Calculated properties

When In5As4P [Imm2] is calculated with HSEsol, the computed band gap is 0.60 eV. When Ga6N5As [P31m] is calculated with GFN1-xTB (tight binding) (remark: without LO-TO splitting), the highest zone-center phonon frequency is 463 cm-1. When V6C5 [C2/m] (on the lattice of Nb6C5) is calculated with GGA-PBEsol, the density of states within about 0.4 eV of the Fermi level is 0.632 states/eV per atom. We ran HSE on Ga2GeSe [I-42d] and found that its lowest optical phonon at the zone centre (negative if imaginary) is 69.47 cm⁻¹. We ran SevenNet-0+D3(BJ) (machine-learned potential) on BaSiS3 [C2/m] (remark: without LO-TO splitting) and found that its highest zone-center phonon frequency is 538 cm-1. We ran GGA-PBEsol on CaGaAlS4 [P4/nbm] and found that its volume is 21.3 Å³/atom. When CdSc2S4 [P-42m] is calculated with N12, the elastic Debye temperature is 221.5 K. When K2CdGeO4 [I-4] is calculated with GGA-PBEsol, the lowest optical phonon at the zone centre (negative if imaginary) is 77.19 cm⁻¹, the mean electronic relative permittivity is 3.295, the long-wavelength refractive index (mean over directions) is 1.815 and the birefringence (extraordinary less ordinary index) is -0.029. We ran TM on HfTiMoPt [P4mm] and found that its density of states within about 0.2 eV of the Fermi level is 0.718 states/eV per atom and its mean Fermi velocity is 3.583 10⁵ m/s. We ran HSE on ordered Mo0.75W0.25O3 [P1] and found that its volume is 13.8 Å³/atom. We ran GGA-PBEsol on NbRh2 [Fd-3m] (remark: without LO-TO splitting) and found that its highest zone-center phonon frequency is 356 cm-1. When ZnS [P63mc] (-0.5% uniaxial strain along [1-100]) is calculated with GGA-PBEsol, the volume is 19.2 Å³/atom. In the lab, unstrained ZnS (16-layer polytype, P63mc) shows a volume of 19.78 Å³/atom (diffraction). We ran HSE on Ca2CuO3 [Immm] (+2% biaxial strain in the (100) plane) and found that its volume is 12.9 Å³/atom. In experiments on unstrained Ca2CuO3 (Immm), the volume is 12.56 Å³/atom (diffraction). We ran HSEsol+SOC on Ga2Al4N5P [P3m1] (+2.25% biaxial strain in the (11-20) plane) and found that its computed band gap is 0.00 eV. When HfAl2Mn3 [P4/mmm] (+1.8% shear strain between [100] and [001]) is calculated with DFT-LDA, the density of states within about 0.2 eV of the Fermi level is 1.296 states/eV per atom, the spin polarisation near the Fermi level is -49.17 % and the largest spin moment on one atom is 2.127 μB. We ran HISS+SOC on InBSb2 [P-4m2] (+1.6% uniaxial strain along [001], other dimensions held) and found that its computed band gap is 0.00 eV. We ran r²SCAN on Hg6SSeTe4 [P3m1] (on the lattice of Cd6SSeTe4) and found that its mean distance to the nearest neighbour is 2.736 Å and its mean distance from the Hg site to its 4 nearest neighbours is 2.765 Å. When B2 PdAl [Pm-3m] (+1.2% biaxial strain in the (001) plane) is calculated with r²SCAN (remark: doubtful: the k-mesh, or the interpolation on it, may be too coarse), the lowest optical phonon at the zone centre (negative if imaginary) is 232.3 cm⁻¹. When HfCo2Ag [P4/mmm] is calculated with LDA+SOC, the net magnetic moment is 0.19 μB/atom. When AuGeP2 [I-42d] is calculated with HSE, the volume is 20.7 Å³/atom. When NaLiLaScTe4 [P2/m] is calculated with WC (remark: doubtful: it includes the strain energy of another functional's geometry), the energy of mixing from Li2LaScTe4 and Na2LaScTe4 in the P2/m structure is -9.365 meV/atom. We ran N12 on IrPd [P4/mmm] and found that its volume is 14.4 Å³/atom. When AgAlGeSe4 [I-4] is calculated with PET-OMat-S (machine-learned potential), the volume is 26.3 Å³/atom. When FeCo5 [P-62m] is calculated with WC, the net magnetic moment is 1.68 μB/atom.